Simulation summary

[SCAN] In2Ba3O6 (I4/mmm, tetragonal), -1.6% biaxial strain in the (001) plane: volume = 17.0 Å³/atom; vs experimental value: unstrained In2Ba3O6 (I4/mmm): volume = 17.33 Å³/atom (diffraction)
[rVV10] C14H12O8S4 (P-1), +1.2% uniaxial strain along [100]: volume = 11.0 Å³/atom; vs experimental value: unstrained C14H12O8S4 (P-1): volume = 11.43 Å³/atom (100 K, diffraction)
[GGA-PBEsol] CaLaCuS3 (Cmcm): volume = 21.6 Å³/atom
[r²SCAN] CoCdCsH6 (P312, trigonal), at 9 GPa: volume = 11.4 Å³/atom